Calculated properties

Q: What does HISS give for substitutional Sn on the Al site (Sn_Al) in Rh6Al2B (rhodium aluminum boride) (No. 225) (1/8 substitution)?
A: The electronic density of states near the Fermi level (within about 0.4 eV) is 0.381 states/eV per atom.

Q: What does PBEsol+D3(BJ) give for a nanosheet of Sn3Te2S4?
A: The calculated bandgap is 0.73 eV.

Q: What does HSE give for substitutional As on the P site (As_P) (next to 2 Sc and 4 Zr) in ScZrP2 (scandium zirconium phosphide) (No. 123) (1/16 substitution)?
A: The electronic density of states near the Fermi level (within about 0.4 eV) is 0.263 states/eV per atom.

Task: estimate the r2SCAN+D3(BJ) result for substitutional Mg on the Nb site (Mg_Nb) in A15 Nb3Ge (16.7% Mg-doped).
Answer: electronic density of states near the Fermi level (within about 0.4 eV) 0.653 states/eV per atom

Task: estimate the PET-OMat-S (machine-learned potential) result for VIn15 intermetallic (No. 42) (pair in the middle configuration) (remark: doubtful: the cell, or its vacuum, may be too small for this result).
Answer: pair association energy (negative favors association) -0.318 eV

Task: estimate the SevenNet-l3i5 (machine-learned potential) result for a neutral S interstitial (S_i) in FeSeS (No. 14) (24-atom supercell, referenced to the pure elements).
Answer: E_form 3.17 eV

Q: What does GGA-PBEsol give for the neutral Te vacancy (V_Te) (site 4 of 4) in Cd5STe4 (No. 8) (30-atom supercell, referenced to the pure elements)?
A: The E_form is 2.49 eV.

Q: What does BEEF-vdW give for a neutral B interstitial (B_i) in Ba2Pd6BSb (No. 12) (30 atoms/cell) (remark: doubtful: the average over energy may be far from the value at the Fermi level itself, and can even change the other way)?
A: The electronic density of states near the Fermi level (within about 0.4 eV) is 0.477 states/eV per atom.

Q: What does HSE give for substitutional Nb on the W site (Nb_W) (next to 3 Ge and 7 Si) in W3GeSi5 (No. 42) (16.7% Nb-doped)?
A: The electronic density of states near the Fermi level (within about 0.4 eV) is 0.181 states/eV per atom.

Task: estimate the DFT-LDA result for the (10-10) surface plane of RhCoPt2 intermetallic (No. 166) (7.8 Å thin film).
Answer: electronic density of states near the Fermi level (within about 0.2 eV) 1.567 states/eV per atom, spin polarization around the Fermi energy -13.62 % and maximum site-projected spin moment 1.951 μ_B

Task: estimate the DFT-LDA result for Hf6CoSe2 (P31m).
Answer: electronic density of states near the Fermi level (within about 0.4 eV) 0.637 states/eV per atom

In the lab, bulk SrTa2O6 (Pnma) shows a band gap of 4.4 eV (powder, diffuse-reflection absorption spectroscopy).
Task: estimate the TM result for the (10-11) surface of SrTa2O6 (P-31m) (10.4 Å film).
Answer: calculated bandgap 4.34 eV

Q: What does vdW-DF-cx give for La2Pt3AgSi4 (P-4m2)?
A: The bulk modulus B is 144 GPa.

Task: estimate the r²SCAN result for CaFeTaO5 (calcium iron tantalum oxide) (No. 15).
Answer: maximum site-projected spin moment 3.983 μ_B and median of the energy distribution of optical transitions 6.772 eV

Task: estimate the r²SCAN result for substitutional Ni on the Ag site (Ni_Ag) in Mg4Pt2Ag intermetallic (No. 166) (1/4 substitution).
Answer: energy of substitution 0.43 eV

Q: What does r2SCAN+rVV10 give for the (11-20) surface plane of HfTiNi2 intermetallic (No. 166) (6.2 Å thin film)?
A: The work function Φ is 4.06 eV.